crystal & symmetry & measured & theory & average volume per atom [A^3/atom] \\
\hline
Ga2ScAlSe6 & R3 & - & PET-MAD-S 1.6+D3(BJ) (machine-learned potential) & 22 \\
K8SnSi3O12 & Pm & - & SevenNet-0+D3(BJ) (machine-learned potential) & 15 \\
ordered HgSe$_{0.5}$S$_{0.5}$ & P-4m2 & - & r2SCAN+D3(BJ) & 27 \\
chalcopyrite NaPN$_2$ & I-42d & volume = 10.78 Å³/atom (diffraction) & PET-OMat-S (machine-learned potential) & 11 \\
FeSi-type RuSi & P213 & - & GGA-PBEsol & 13 \\
LiAgTaNbO$_6$ & C2 & - & GGA-PBE & 13 \\
ordered In0.25Ga0.25Al0.5N & #8 & - & GGA-PBEsol & 12 \\
monoclinic ZnWO$_4$ & - & volume = 11.03 Å³/atom (diffraction) & GGA-PBEsol & 11 \\
ordered ZnS$_{0.6}$Te$_{0.4}$ & C2 & - & PET-OMat-S+D3(BJ) (machine-learned potential) & 23 \\
orthorhombic TiPd martensite & - & TiPd (Pm-3m): volume = 16.08 Å³/atom (diffraction) & SevenNet-l3i5 (machine-learned potential) & 16 \\
PtAl & P4/mmm & - & GGA-PBE & 15 \\
SiO$_2$ & P6$_2$22 & volume = 13.23 Å³/atom (diffraction) & GGA-PBE & 14 \\